crystal, space group, case, theory, remark, volume [Å³ per atom], expt.
CuPdNi2Ge2, P4mm, -, DFT (LDA), -, 13, -
hexagonal Li-Mg compound LiMg, P-6m2, -, SevenNet-l3i5 (machine-learned potential), -, 21, -
cubic barium osmium oxide BaOsO₃, Pm-3m, under an applied pressure of 4 GPa, DFT-PBEsol, -, 13, -
cubic rubidium cesium rhodium fluoride Rb₂CsRhF₆, Fm-3m, -, B1WC, -, 20, -
CdMgSe2, Pmc21, -, HSE12s, -, 28, -
monoclinic magnesium lead tin selenide MgPb₂SnSe₄, C2/m, under an applied pressure of 1 GPa, PET-OMat-S (machine-learned potential), -, 27, -
orthorhombic tantalum oxide Ta₂O₅, Cmmm, under an applied pressure of 3 GPa, DFT-r2SCAN, -, 14, Ta2O5 (Pmmm) at ambient pressure: volume = 12.73 Å³/atom (diffraction)
trigonal Fr₆Te₂SeS, P3, -, PET-MAD-S 1.6 (machine-learned potential), -, 47, -
monoclinic strontium aluminum oxide SrAl₄O₇, C2/c, (001) in-plane biaxial strain of +1%, CHGNet 0.3.0+D3(BJ) (machine-learned potential), -, 13, unstrained SrAl4O7 (C2/c): volume = 13.03 Å³/atom (diffraction)
Mo3AlCN, P-3m1, -, PET-OMAD-S (machine-learned potential), doubtful: it relaxed to a cell whose proportions differ from the given one's by over 8%, 12, -
monoclinic Ba-Mg-Zn-Al compound Ba₂MgZnAl, Cm, -, DFT-r2SCAN, -, 32, -
CsRbAuI, F-43m, -, DFT-PBEsol, -, 40, -
orthorhombic Ir-Co-Cu-Al compound Ir₂CoCuAl₄, C222, -, DFT-HSE06, -, 13, -
monoclinic ordered CdS₀.₅Se₀.₅, Cm, -, DFT-PBEsol, -, 26, -
tetragonal lanthanum manganese aluminum carbide LaMn₂Al₂C, P4/mmm, -, DFT-PBEsol, -, 15, -
rhombohedral potassium yttrium sulfide KYS₂, R-3m, -, WC, -, 25, "volume = 25.54 Å³/atom (293 K, diffraction)"